Calculated properties

Crystal & Space group & Case & Theory & Remark & Calculated electronic band gap [eV] & lab value \\
\hline
Ta$_{2}$NbIr & Fm-3m & - & LDA+SOC & - & 0.00 & - \\
β-Cu2HgI4 & I-42m & -3% uniaxial strain along [001] & GFN1-xTB (tight binding) & - & 2.97 & Cu2HgI4 (I-42m): band gap 1.96 eV (film, optical measurement) \\
Hf$_{2}$ZrVN$_{2}$ & Pm & in the Hf$_{2}$TiVN$_{2}$ lattice & revTPSS & - & 0.00 & - \\
Mg$_{2}$TeS & Cm & - & SCAN+rVV10 & - & 2.47 & - \\
CaCoSn & P4/nmm & - & r2SCAN+rVV10 & - & 0.00 & - \\
Ag7AuSn2Sb2 & Fmm2 & - & r²SCAN & - & 0.00 & - \\
K4TeSe & P4/mmm & - & HSE06 & - & 2.82 & - \\
TaRuAs & F-43m & - & HSE06 & - & 1.33 & - \\
TlCdInBr$_{6}$ & P312 & - & HSE06 & - & 3.46 & - \\
D1a WNi$_{4}$ & - & [110] axis strained uniaxially by -1.2% & MS-PBEl & - & 0.00 & - \\
Hg$_{4}$STe$_{3}$ & R3m & - & HSE06 & - & 0.00 & - \\
PtAg$_{2}$Cu$_{3}$ & P2/m & - & BLYP & - & 0.00 & - \\
MgHfN$_{2}$ & R-3m & [0001] axis strained uniaxially by -0.5% & OFR2 & - & 1.31 & - \\
CuMgZnAlS4 & I-4 & - & optB88-vdW & - & 1.68 & - \\
NaLiTiF$_{6}$ & P312 & - & GW (G0W0 from HSE06) & - & 9.96 & - \\
Mo$_{2}$SnS$_{2}$Se$_{4}$ & P3m1 & - & PBEsol0 & - & 1.06 & - \\
Sc2Se2Te & Immm & - & LDA & - & 0.22 & - \\
RbBa$_{2}$TaO$_{5}$ & Immm & (010) in-plane biaxial strain of +1.6%, no out-of-plane cell relaxation & HSE06 & - & 4.64 & - \\
Sn$_{2}$Zn$_{2}$SSe$_{3}$ & R3m & - & HSE06 & - & 0.77 & - \\
CuGaSe$_{2}$ & P6$_{3}$/mmc & - & r²SCAN & - & 0.34 & CuGaSe2 (I-42d): band gap 1.68 eV (bulk) \\
HfMoSi$_{2}$C$_{4}$ & P3m1 & - & HSE03 & - & 0.00 & - \\
KScS$_{2}$ & P-3m1 & - & LDA & - & 1.53 & - \\
Rh$_{3}$Sn & I4/mmm & - & PBEsol+DMFT & - & 0.00 & - \\
SrIr$_{3}$B$_{2}$ & P6/mmm & - & r²SCAN & - & 0.00 & - \\
Zr$_{5}$Co & P4/mmm & +4.5% shear, axes [100] and [001] & HSEsol & - & 0.00 & - \\
Na$_{3}$WO$_{3}$F$_{3}$ & R3 & - & PBEsol & - & 4.55 & - \\
Mg$_{2}$CoZn$_{2}$Cu & C2/m & - & PBEsol & - & 0.00 & - \\
La$_{2}$Al$_{2}$TeSe$_{3}$ & Pm & in the La$_{2}$Ga$_{2}$TeSe$_{3}$ lattice & PBEsol & - & 0.00 & - \\
BeHgZnSe$_{3}$ & Imm2 & - & DSH & - & 2.06 & - \\
Cd$_{5}$Se$_{3}$Te$_{2}$ & R3m & - & optB86b-vdW & doubtful: the gap is so narrow that the bands may be crossed or inverted & 0.05 & CdSe0.6Te0.4 (hexagonal, P63mc): band gap 1.55 eV (film, optical absorption) \\
CsRbSrSe$_{2}$O$_{8}$ & R3m & - & HISS & - & 7.18 & - \\
NaAuGeSe$_{2}$ & P2/c & - & revTPSS & - & 0.87 & - \\